Simulation summary

When the (100) Cs2TiBrICl4 surface (I4mm) (11.1 Å film) is calculated with DFT-PBE, the calculated VBM–CBM gap is 1.38 eV.
When Cs2CdHgBr6 (P-3m1) is calculated with r2SCAN0, the calculated VBM–CBM gap is 4.00 eV.
When the (10-10) surface of 4H-ZnS (P63mc) (6.7 Å film) is calculated with HSE06@PBE, the calculated VBM–CBM gap is 3.28 eV. Measurements on bulk ZnS (4H, P63mc) find a band gap of 3.85 eV.
When the (100) RuCuAl4 surface (I422) (9.0 Å film) is calculated with vdW-DF-cx, the calculated VBM–CBM gap is 0.00 eV.
When BaSnZr2O6 (Pmm2) is calculated with PBE0@PBE, the calculated VBM–CBM gap is 4.92 eV.
When the (10-10) wurtzite indium arsenide surface (14.9 Å film) is calculated with DFT-PBEsol, the calculated VBM–CBM gap is 0.41 eV. As measured, InAs (wurtzite, P63mc) has a band gap of 0.44 eV (nanostructure, 300 K, polarized photocurrent spectroscopy).
We ran HSEsol on SnSiO4 (P2) and found that its calculated VBM–CBM gap is 4.45 eV.
We ran DFT (LDA) on TiMoSe4 (Pmma) and found that its calculated VBM–CBM gap is 0.00 eV.
When the (11-20) AlGaAs2 surface (P3m1) (4.0 Å film) is calculated with HSE06@PBE, the calculated VBM–CBM gap is 2.61 eV.
When the (11-20) surface of CdZn3O4 (P3m1) (4.9 Å film) is calculated with HSEsol, the calculated VBM–CBM gap is 2.79 eV. Measurements on CdZn3O4 (alloy, P63mc) find a band gap of 2.46 eV (film, near-band-edge luminescence).
When the (10-10) CaMg2 surface (P6_3/mmc) (10.8 Å film) is calculated with DFT-r2SCAN, the calculated VBM–CBM gap is 0.00 eV.
We ran WC on the (001) bcc potassium surface (7.8 Å film) and found that its calculated VBM–CBM gap is 0.00 eV. In the lab, bulk K (bcc, Im-3m) shows a band gap of 0 eV (a metal, no gap).
We ran HSE03 on AlSnN2Br (I-4m2) and found that its calculated VBM–CBM gap is 1.36 eV.
When the (010) IrBi2 surface (P2_1/c) (13.6 Å film) is calculated with DFT-PBEsol, the calculated VBM–CBM gap is 0.00 eV. Experiment gives bulk IrBi2 (monoclinic, P21/c) a band gap of 0 eV (a metal, no gap).
When the (001) cubic ruthenium ditelluride surface (6.4 Å film) is calculated with DFT-r2SCAN, the calculated VBM–CBM gap is 0.57 eV. When bulk RuTe2 (Pa-3) is measured, the band gap is 0.39 eV (single crystal, optical absorption).
We ran DFT-HSE06 on the (100) laurionite-type HPbOBr surface (3.6 Å film) and found that its calculated VBM–CBM gap is 3.63 eV.
We ran DFT-HSE06 on cubic BaSnO3 (Pm-3m) and found that its calculated VBM–CBM gap is 2.73 eV. In the lab, it shows a band gap of 3.1 eV (perovskite).
We ran MS2 on the (100) OsRuAl4 surface (C2/m) (4.2 Å film) and found that its calculated VBM–CBM gap is 0.00 eV.
When RbBSe3 (P2_1/c) is calculated with HSE06@PBE, the calculated VBM–CBM gap is 2.44 eV.
We ran DFT-HSE06 on Cd3CoS4 (Amm2) and found that its calculated VBM–CBM gap is 2.25 eV.
We ran DFT-r2SCAN on the (001) surface of NiAl2 (Immm) (8.0 Å film) and found that its calculated VBM–CBM gap is 0.00 eV.
When a free-standing 2D crystal of TaSSe (P6_3mc) (4 layers) is calculated with optB86b-vdW, the calculated VBM–CBM gap is 0.00 eV. As measured, bulk TaSSe (1T, P-3m1) has a band gap of 0 eV (a metal, no gap).
We ran revPBE on a thin (001)-oriented layer of tantalum carbide (TaC) (about 11 Å thick, with Hf for the outermost Ta) and found that its calculated VBM–CBM gap is 0.00 eV.
We ran PBE0@PBE on a free-standing 2D crystal of AlGaSe2 and found that its calculated VBM–CBM gap is 3.56 eV.